DFT results

## CaGeSe₂ (R3̄m)
PET-MAD-S 1.6 (machine-learned potential) results
mean atomic volume: 24.7 A^3/atom

## In₂Au₃As₅ (R3m)
MS-PBEl results
calculated energy band gap: 0.00 eV

## Na₃Ag₃SbAs (R3m)
BLYP results
mean atomic volume: 26.9 A^3/atom

## MnCr₂Se₄ (P1̄)
PBEsol+DMFT results
calculated energy band gap: 0.41 eV

## ordered InAs₀.₂₅P₀.₇₅ (Pm3̄m), -1% uniaxial strain along [110]
r2SCAN+D3(BJ) results
calculated energy band gap: 0.00 eV

## β-GaS (P6₃/mmc), +3% uniaxial strain along [11-20]
LDA (VWN) results
calculated energy band gap: 1.18 eV
observed: unstrained GaS (P63/mmc): band gap = 2.5 eV

## ScNbO₄ (P2₁/c)
r2SCAN+D3(BJ)-ATM results
mean atomic volume: 11.8 A^3/atom

## Ba3TaN3 (Cmcm)
LDA results
remark: doubtful: it includes the strain energy of another functional's geometry
heat of formation: -1.04 eV per atom

## Ru₂PtAl₃ (Cmmm), at 3 GPa
HSE03 results
calculated energy band gap: 0.00 eV

## BaPt2As (I-42d), at 1.5 GPa
HISS results
mean atomic volume: 27.0 A^3/atom

## ZrP (R3m)
rSCAN results
calculated energy band gap: 0.00 eV

## Ag₂LiAsTe₄ (I4̄)
r²SCAN results
mean atomic volume: 31.0 A^3/atom

## Ag₃SbO₄ (P4̄3n)
WC results
DOS near EF (about ±0.4 eV): 0.400 states/eV per atom

## thortveitite-type In₂Ge₂O₇ (C2/m), +1% biaxial strain in the (001) plane
r2SCAN0 results
calculated energy band gap: 4.92 eV
observed: unstrained In2Ge2O7 (C2/m): band gap = 4.43 eV

## AlBN₂ (Pmc2₁), +0.5% biaxial strain in the (001) plane
HSE06+BSE results
binding energy of the lowest Q = 0 exciton: 0.414 eV
energy of the lowest optically active exciton: 5.558 eV
refractive index at 589 nm including excitonic effects: 2.251

## CsCdAs (C2/m)
HSE results
calculated energy band gap: 1.21 eV

## ordered Ba₂Si₀.₅Ge₀.₅S₂Se₂ (Pm), -1.5% uniaxial strain along [010]
GGA-PBEsol results
min. optical phonon freq. at Γ (imag. as negative): 47.74 cm-1
relative permittivity εr (electronic contribution, averaged over directions): 5.679
directionally averaged long-wavelength refractive index: 2.383

## LiSeSbS (Pm)
PET-OMAD-S (machine-learned potential) results
min. optical phonon freq. at Γ (imag. as negative): 59.87 cm-1

## fluorite-type PtAl₂
PET-OMAD-S (machine-learned potential) results
mean atomic volume: 17.1 A^3/atom
observed: volume = 17.20 Å³/atom (diffraction)

## RhMn (Pm-3m)
HSE12s results
net magnetic moment μ: 2.59 μ_B/atom

## MgCd2Hg2Te5 (R3m), -1% biaxial strain in the (0001) plane
PET-OMat-S+D3(BJ) (machine-learned potential) results
mean atomic volume: 34.2 A^3/atom

## Y₂Ir₃Ga (R3̄m)
optB88-vdW results
DOS near EF (about ±0.2 eV): 0.548 states/eV per atom

## CsLi2N (P1)
PBEsol+SOC results
me*: 0.23 m0

## NiAuPb2 (P-3m1)
RPA@r2SCAN results
heat of formation: 0.01 eV per atom